Ba2UCrO6 (Fm-3m) by PBEsol+SOC -> net magnetization 0.38 Bohr magnetons per atom
Li10SiP2Se12 (P42mc), +0.5% uniaxial strain along [100] by HSE06 -> electron band mass 0.46 mₑ
CoW3 (Fm-3m) by EAM (force field) -> V/N 15.2 Å³/atom
Cu2ZnGeTe4 (Ama2), -0.75% uniaxial strain along [010] by r2SCAN -> strain-induced change in total energy 0.368 meV atom⁻¹, uniaxial stress σ (positive in tension) -0.552 GPa
TlOI (Pmmn) by rev-vdW-DF2 -> incompressibility 30 GPa
N-niobium(V) oxide by PBEsol -> V/N 14.0 Å³/atom; vs measured: Nb2O5 (C2/c): volume 11.91 Å³/atom (diffraction)
KSe3 (C2) by HSE06 (remark: doubtful: it includes the strain energy of another functional's geometry) -> heat of formation -0.51 eV per atom
CdI2-type zirconium ditelluride, +2% uniaxial strain along [11-20] by PBEsol -> DOS within ~0.2 eV of EF 0.316 states/eV per atom, average electron speed at the Fermi level 4.212 10⁵ m/s
TiAg (Pm-3m) by HSE06 -> V/N 17.7 Å³/atom; vs measured: TiAg (P4/mmm): volume 17.17 Å³/atom (diffraction)
CoZrF6 (I4/m) by r2SCAN -> net magnetization 0.38 Bohr magnetons per atom
Bi2SbS (R-3m) by AM05 -> theoretical VBM–CBM gap 0.00 eV
Hg3ZnSTe3 (R3m), +5.4% shear strain between [11-20] and [0001] by HSE06 -> mean nearest-neighbor separation 2.595 angstrom, minimum first-shell distance around Hg 2.600 angstrom, maximum first-shell Hg–neighbour separation r_max 2.938 angstrom
Mg3In2P4 (C2/c), at 6 GPa by PBEsol -> theoretical minimum direct band gap 0.979 eV
Zr3Pd5 (P4/mmm), +0.75% uniaxial strain along [110] by PBEsol -> V/N 17.2 Å³/atom
Nb4CrFeB4 (P4/m) by r2SCAN -> net magnetization 0.19 Bohr magnetons per atom
VRhCoPd (Pmmm) by PBEsol+DMFT -> largest persistent d-electron local moment in the paramagnet 0.563 Bohr magnetons, maximum instantaneous local moment of a d shell 1.907 Bohr magnetons, quasiparticle mass renormalisation 1.681